First-principles data

## cubic NbC
optB88-vdW results
remark: without LO-TO splitting
top zone-centre optical mode: 518 cm⁻¹
observed: zone-centre TO phonon 567 cm⁻¹ (zone-centre optical mode, TO and LO not distinguished)

## Lu₂O₃ [Cmcm], biaxially strained by -2% in the (010) plane
GGA-PBEsol results
onset of the high-absorption region (α ≥ 10/μm): 3.783 eV
optical reflectivity at a wavelength of 589 nm: 16.21 %
index of refraction at 589 nm: 2.348
optical constant k at λ = 589 nm: 0.000
index of refraction at 193 nm: 2.739
optical constant k at λ = 193 nm: 0.793
observed: unstrained Lu2O3 (Ia-3): refractive index 1.9349 (single crystal, at 589.3 nm, small-prism refractometry)

## SrHfO₃ [P6₃/mmc]
r²SCAN results
calculated Eg^dir: 4.277 eV
observed: SrHfO3 (Pnma): band gap 6.1 eV (film, spectroscopic ellipsometry)

## AgSnBi2Te4 [P2/m], at 8 GPa
r²SCAN results
V/N: 27.6 Å³ per atom

## rock-salt ZrS [Fm-3m]
PET-OMat-S (machine-learned potential) results
formation energy from the elements: -1.38 eV/atom

## PdNi2Au2In [P3m1]
SevenNet-l3i5 (machine-learned potential) results
formation energy from the elements: -0.05 eV/atom

## CaSnCl₄ [C2/m], biaxially strained by +3.6% in the (100) plane
r2SCAN+rVV10 results
a: 13.13 Å
unit cell dimension b: 4.279 Å
c-axis lattice parameter: 7.525 Å
D_calc: 2.855 g/cm³
⟨dNN⟩: 2.792 Å
minimum first-shell coordination distance d_min of Ca: 2.767 Å

## HfSe [P6₃/mmc]
HSE results
remark: doubtful: it includes the strain energy of another functional's geometry
formation energy from the elements: -1.24 eV/atom

## Mo3WTe8 [Imm2], -1.6% uniaxial strain along [100]
LDA results
remark: doubtful
average electron effective mass: 0.44 mₑ

## cubic CaVO₃ [Pm3̄m]
r2SCAN+rVV10 results
mean density of states in a window of roughly ±0.2 eV centred on EF: 0.299 states/eV per atom
electron spin polarization in an energy window around EF: 73.65 %
highest spin moment of any atom: 0.829 μB

## MgRh₂S₄ [Fd3̄m]
AM05 results
harmonic average of the effective mass of holes over crystal directions: 1.470 mₑ

## TaNbW₂ [Pmmm]
HSE results
remark: doubtful: it includes the strain energy of another functional's geometry
formation energy from the elements: -0.05 eV/atom

## CrPtF₆ [P1̄], AFM, alternating (001) planes
HSE results
magnetic moment: 0.12 μ_B/atom

## C₁₂H₁₄Cl₄N₄O₂Pt [P1̄], pressure: 4.5 GPa
rVV10 results
average electron effective mass: 2.42 mₑ

## Pb₂Ta₂O₇ [C2/m]
HSE06+BSE results
refractive index at λ = 589 nm from the Bethe–Salpeter equation: 2.355

## CsErCdSe₃ [Cmcm]
GGA-PBEsol results
formation energy from the elements: -1.32 eV/atom

## Co₃Ni₅Si₄ [P3m1]
BEEF-vdW results
remark: doubtful
magnetic moment: 0.05 μ_B/atom

## AgIrS₂ [P3̄m1]
evGW0@PBEsol results
calculated Eg^dir: 1.009 eV

## Hf₂FeCu₃Al₂ [P3m1]
r2SCAN+rVV10 results
mean density of states in a window of roughly ±0.2 eV centred on EF: 0.695 states/eV per atom

## MnTiVO4 [Cm], +0.8% biaxial strain in the (010) plane
GGA-PBEsol results
calculated band gap: 0.00 eV

## FeIr4Cd3 [P4/mmm]
HSE results
incompressibility: 194 GPa

## Zr₆PtSn [Pm3̄]
r2SCAN+rVV10 results
V/N: 21.0 Å³ per atom

## C₄H₁₀N₂S₄ [P2₁/c], pressure: 2 GPa
HSE06+D3(BJ) results
calculated Eg^dir: 1.428 eV

## CuC₂N₃ [Cmcm], [001]–[100] shear strain: +3.6%
r²SCAN results
remark: doubtful
harmonic average of the effective mass of holes over crystal directions: 1.012 mₑ

## Sc₅Pt₄Hg [P4/mmm]
r²SCAN results
formation energy from the elements: -1.16 eV/atom

## SrZn2Sn2 [P21/m]
GGA-PBEsol results
formation energy from the elements: -0.39 eV/atom

## Sn4GeTe5 [I4/mmm]
PET-OMAD-S (machine-learned potential) results
V/N: 29.9 Å³ per atom

## zinc-blende BeS [F4̄3m], biaxially strained by +2% in the (001) plane
r²SCAN results
V/N: 14.8 Å³ per atom

## V₃Sb₂ [R3̄m]
r2SCAN+SOC results
calculated band gap: 0.00 eV
observed: band gap 0 eV (a metal, no gap)

## TlAlPo2 [I4/mcm], +4.5% biaxial strain in the (001) plane, other dimensions held
HSE results
⟨dNN⟩: 2.938 Å
minimum first-shell coordination distance d_min of Tl: 3.496 Å
maximum first-shell Tl–neighbour separation r_max: 3.855 Å

## NbWCo₁₀ [P312], pressure: 1.5 GPa
optPBE-vdW results
mean density of states in a window of roughly ±0.4 eV centred on EF: 1.358 states/eV per atom
electron spin polarization in an energy window around EF: -33.05 %
highest spin moment of any atom: 1.102 μB

## FrCrF₆ [R3̄m], AFM, alternating (101̄0) planes
r²SCAN results
highest spin moment of any atom: 1.140 μB
E − E(FM start): 9.94 meV per Cr atom